Compound, Space group, Case, Method, Atomic volume [Å^3/atom], measured
Pb2AlTaO6, "P4/mmm, No. 123", -, DFT (LDA), 11.9, -
ordered Mg0.5Zn0.5Se, "P63mc, No. 186", -, PET-MAD-S 1.6 (machine-learned potential), 24.5, -
Li2PtIn, "F-43m, No. 216", -, DFT (LDA), 15.0, -
CoCuAl5, "Cm, No. 8", "ε_[010] = +2.4%, uniaxial", DFT (r2SCAN), 14.3, -
ordered Al1.5Ga1.5N2As, "Amm2, No. 38", at 5 gigapascals, DFT-PBE, 14.6, -
wolframite nickel tungstate, -, -, PET-OMat-S (machine-learned potential), 11.2, volume = 10.65 Å³/atom (diffraction)
Ho2Co3C6, "Cmmm, No. 65", -, DFT-PBE, 9.2, -
ordered WS0.5Se1.5, "P3m1, No. 156", -, GFN1-xTB (tight binding), 18.3, -
ZrTiN2, R-3m, -, PET-OMat-S (machine-learned potential), 10.9, -
scandium phosphate (ScPO4), "P3121, No. 152", at 15 gigapascals, DFT-PBEsol, 9.4, ScPO4 (I41/amd) at ambient pressure: volume = 10.50 Å³/atom (diffraction)
ordered ZrTa1.5Nb0.5N3, "P-6m2, No. 187", -, DFT-PBEsol, 10.8, -
La2YLuO6, Pm, -2% uniaxial strain along [001], DFT-PBE, 15.1, -
Zr2InC MAX phase, P63/mmc, -, PET-MAD-S 1.6 (machine-learned potential), 18.5, -
NbW2Mo3, "Cmm2, No. 35", -, DFT-PBE, 16.3, -
Zn4WO7, "F-43m, No. 216", -, DFT (LDA), 12.4, -
HfTi2NbN4, "Pmm2, No. 25", at 6 gigapascals, MACE-MPA-0 (machine-learned potential), 10.3, -
TiTaAl4, "Imma, No. 74", +2.4% biaxial strain parallel to (100), SevenNet-0 (machine-learned potential), 16.3, -
B2 nickel monoaluminide, "Pm-3m, No. 221", -, DFT-PBE, 12.1, volume = 11.96 Å³/atom (diffraction)
PbZrNSb, P3m1, -, DFT-PBEsol, 23.8, -
Cd2ZnTe3, Cmc21, +2% biaxial strain in the (010) plane, DFT-PBE, 35.0, -
rock-salt scandium bismuthide, "Fm-3m, No. 225", -, PET-OMAD-S (machine-learned potential), 26.1, -
ordered Sn0.25Ge0.375Si0.375, "Cm, No. 8", "ε_[001] = +1.6%, uniaxial", DFT-PBE, 25.5, -
GaAl2AsSb2, "Imm2, No. 44", at 1.5 gigapascals, PET-OMat-S (machine-learned potential), 27.2, -
ordered Hf0.25Zr0.5Ti0.25O2, "C222, No. 21", -, MACE-MPA-0 (machine-learned potential), 14.0, -
Cu2PbSiSe4, "I-4, No. 82", -, DFT-PBE, 25.4, -
Ge5C3, "P3m1, No. 156", at 12 gigapascals, DFT (r2SCAN), 12.6, -
La3NbO7, Cmcm, +1.2% uniaxial strain along [100], DFT (LDA), 14.3, unstrained La3NbO7 (Cmcm): volume = 15.01 Å³/atom (diffraction)
PdNi3, C2/m, -, MEAM (force field), 12.1, -
CuIn4AuSn4, C2, -0.75% biaxial strain in the (001) plane, DFT-PBEsol, 23.4, -
gamma-copper(I) chloride, -, initialized in the R3m phase, PBEsol+D3(BJ), 18.3, volume = 19.90 Å³/atom (diffraction)
YGaN2, "P3m1, No. 156", -, PET-OMAD-S (machine-learned potential), 14.6, -
In3GaP4, P-43m, -, DFT (r2SCAN), 24.3, -